Relaxed structures from a DFT study of CdTe (F-43m) with Cu on 3.12% of the Cd sites (4.5×10²⁰ cm⁻³); periodic array of neutral dopants, at the undoped r2SCAN+rVV10 lattice

They can include metastable forms, forms that only their symmetry keeps from distorting, and reference structures, such as a clean host or a free molecule. Many lattices were held, and may come from another functional.

A doped cell (31 Cd, 1 Cu and 32 Te atoms), relaxed in r2SCAN on the undoped crystal's lattice:
64
Lattice="13.0339 0 0 0 13.0339 0 0 0 13.0339" pbc="T T T"
Cu 0 0 0
Cd 6.517 0 0
Cd 3.201 3.201 0.031
Cd 0 6.517 0
Cd 6.517 6.517 0
Cd 9.833 9.833 0.031
Te 1.5 1.5 1.5
Te 11.534 11.534 1.5
Te 8.157 1.627 1.627
Te 4.87 4.87 1.617
Te 11.407 4.876 1.627
Te 1.627 8.157 1.627
Te 8.164 8.164 1.617
Te 4.876 11.407 1.627
Cd 3.201 0.031 3.201
Cd 0.031 3.201 3.201
Cd 13.003 9.833 3.201
Cd 9.833 13.003 3.201
Cd 6.515 3.253 3.253
Cd 3.253 6.515 3.253
Cd 9.781 6.518 3.253
Cd 6.518 9.781 3.253
Te 4.87 1.617 4.87
Te 11.407 1.627 4.876
Te 1.617 4.87 4.87
Te 8.148 4.886 4.886
Te 4.886 8.148 4.886
Te 11.417 8.164 4.87
Te 1.627 11.407 4.876
Te 8.164 11.417 4.87
Cd 0 0 6.517
Cd 6.517 0 6.517
Cd 3.253 3.253 6.515
Cd 9.781 3.253 6.518
Cd 0 6.517 6.517
Cd 6.517 6.517 6.517
Cd 3.253 9.781 6.518
Cd 9.781 9.781 6.515
Te 4.886 4.886 8.148
Te 8.148 8.148 8.148
Te 1.627 1.627 8.157
Te 8.164 1.617 8.164
Te 11.417 4.87 8.164
Te 1.617 8.164 8.164
Te 4.87 11.417 8.164
Te 11.407 11.407 8.157
Cd 9.833 0.031 9.833
Cd 13.003 3.201 9.833
Cd 6.518 3.253 9.781
Cd 3.253 6.518 9.781
Cd 9.781 6.515 9.781
Cd 0.031 9.833 9.833
Cd 6.515 9.781 9.781
Cd 3.201 13.003 9.833
Te 4.876 1.627 11.407
Te 1.627 4.876 11.407
Te 8.164 4.87 11.417
Te 4.87 8.164 11.417
Te 11.407 8.157 11.407
Te 8.157 11.407 11.407
Te 11.534 1.5 11.534
Te 1.5 11.534 11.534
Cd 9.833 3.201 13.003
Cd 3.201 9.833 13.003
